Within DFT (PBEsol), stishovite (SiO2) (P42/mnm) (+0.75% shear strain between [110] and [001]) is found to have a calculated minimum direct band gap of 5.317 eV. Experiment gives unstrained SiO2 (P42/mnm) an optical gap of 8.75 eV (single crystal, 290 K, optical absorption threshold). Within SevenNet-0 (machine-learned potential), In2SiF6 (Fm-3m) is found to have a longitudinal sound velocity v_l (polycrystalline) of 2.498 km s⁻¹, a polycrystalline transverse sound velocity of 0.816 km s⁻¹ and a Debye temperature Θ_D from the average sound velocity of 105.9 K. Within PET-OMat-S (machine-learned potential), Al2RhCo (P4/mmm) (at 12 GPa) is found to have a V/N of 11.9 A^3/atom. Within PBE0@PBE, a 2D form of NbOBrI (+0.75% biaxial strain in its plane) is found to have a calculated minimum direct band gap of 2.642 eV. Within DFT (PBE), Hf4C3N (R-3m) is found to have a V/N of 12.5 A^3/atom. ZnCd2S2Se (I-4m2) (+0.5% biaxial strain in the (001) plane) was studied in DFT-LDA, where its calculated bandgap energy equals 1.10 eV. Zr2SiGeO8 (Cm) was studied in hybrid DFT (HSE06), where its calculated minimum direct band gap equals 5.471 eV. Within LAK, TaTiNb2O8 (Pmmm) (on the lattice of Nb2TiVO8) is found to have a DOS near E_F (about ±0.4 eV) of 0.490 states/eV per atom.